First-principles data

Calculations on cubic BaSnO3 with PBE yield a calculated lowest direct band-gap energy E_dir of 0.589 eV. In experiments on it, the smallest direct gap is 3.57 eV (cubic perovskite, single crystal, 300 K, STEM-EELS).

Calculations on ScAuP in No. 189 with PET-OMat-S (machine-learned potential) yield a C44 of 39.80 GPa, a ν_VRH of 0.402, an isotropic aggregate V_P of 3.960 km s⁻¹, a S-wave velocity of the polycrystalline material of 1.603 km s⁻¹ and an elastic Debye temperature θ_D of 208.5 K.

With LDA, we obtain for AlTaO4 in No. 119 a cell volume per atom of 11.3 Å^3/atom. When AlTaO4 (C2/m) is measured, the volume is 11.73 Å³/atom (diffraction).

Calculations on Fe3Sb in Pm-3m with PBE yield an enthalpy of formation of 0.12 eV atom⁻¹.

Calculations on NbOCl3 in No. 136 (at 4.5 GPa) with r2SCAN+D3(BJ) yield a cell parameter a of 10.20 Å, a c lattice constant of 3.760 Å, a density ρ of 3.656 g/cc, an avg. NN distance r_NN of 2.169 Å, a smallest first-neighbour distance of oxygen of 1.897 Å and a largest O–ligand distance in the first coordination shell of 1.897 Å. Measurements on NbOCl3 (P42/mnm) at ambient pressure find a density of 3.05 g/cm³. Measurements on NbOCl3 (tetragonal, P42/mnm) at ambient pressure find a = 10.87, c = 3.96 Å.

With PBE, we obtain for TiMoN2 in No. 164 (P-3m1 ordered phase, 25% dissimilar pairs) a cell volume per atom of 9.9 Å^3/atom.

Calculations on Zn4InScO7 in No. 194 (ε_biax = +3% in the (0001) plane) with CHGNet 0.3.0 (machine-learned potential) yield a cell volume per atom of 13.2 Å^3/atom.

Calculations on Na4LiBr5 in No. 139 with PBE yield a cell volume per atom of 26.3 Å^3/atom.

Calculations on Mg2Zn3O5 in No. 44 (ε_biax = +3% in the (010) plane) with PBEsol yield an energy difference ΔE with respect to the unstrained lattice of 14.66 meV atom⁻¹ and an average in-plane stress (σ_xx + σ_yy)/2 (tensile > 0) of 6.757 GPa.

With PET-MAD-S 1.6 (machine-learned potential), we obtain for SeTiO4 in No. 65 a lowest q = 0 optical phonon frequency ν_opt (minus sign if imaginary) of -418.1 1/cm.

Calculations on Ti2SiGe in No. 47 (ε_biax = -1.2% in the (100) plane) with PBE yield a lowest q = 0 optical phonon frequency ν_opt (minus sign if imaginary) of 96.31 1/cm.

Calculations on MgZn3O4 in Cc with PBE yield a relative energy E_rel (reference: Pm ordering) of -0.185 meV atom⁻¹.

With PET-OMAD-S (machine-learned potential), we obtain for MAX-phase Ti2GaC a cell volume per atom of 13.3 Å^3/atom.

With HSE06@PBE, we obtain for Al3GaN4 in No. 156 (at 1.5 GPa) a calculated VBM–CBM gap of 4.52 eV. In experiments on Al0.75Ga0.25N (alloy, wurtzite, P63mc), the band gap is 5.25 eV (film, 300 K, deep-UV photoluminescence).

Calculations on Ti2Ga in No. 194 (uniaxial strain ε = +2% along [11-20]) with PW91 yield a DOS within ~0.2 eV of E_F of 1.222 states/eV per atom.

Calculations on MnZnPI in No. 8 with BLYP yield a calculated VBM–CBM gap of 0.00 eV.

Calculations on CaZnO2 in No. 166 with MACE-MPA-0 (machine-learned potential) yield a lowest q = 0 optical phonon frequency ν_opt (minus sign if imaginary) of 108.0 1/cm.

Calculations on Sc2AlN3 in No. 71 ((001) biaxial strain, ε_∥ = +1%, ε_⊥ = 0) with optB88-vdW (remark: doubtful) yield an electron band mass of 0.34 m_e.

Calculations on cubic BaZrO3 in No. 221 (uniaxial strain ε = -1% along [111]) with RPBE yield an energy difference ΔE with respect to the unstrained lattice of 1.059 meV atom⁻¹ and an applied uniaxial stress (σ > 0 for tension) of -2.126 GPa.

Calculations on an ultrathin sheet of NiClI (+1.2% equibiaxial in-plane strain) with PBE (remark: doubtful) yield a net magnetic moment μ of 0.67 μB/atom.

With PBE, we obtain for MgCd2ZnO4 in No. 156 a calculated VBM–CBM gap of 0.24 eV.

Calculations on a sheet of HfSSe with PET-MAD-S 1.6+D3(BJ) (machine-learned potential) yield an enthalpy of formation of -1.64 eV atom⁻¹.

Calculations on Ti3Mo5CN7 in No. 8 with PET-OMAD-S (machine-learned potential) yield a lowest q = 0 optical phonon frequency ν_opt (minus sign if imaginary) of -109.1 1/cm.

With PBEsol, we obtain for CoNiCuAl3 in No. 6 (ε_biax = -1.5% in the (010) plane) a calculated VBM–CBM gap of 0.00 eV.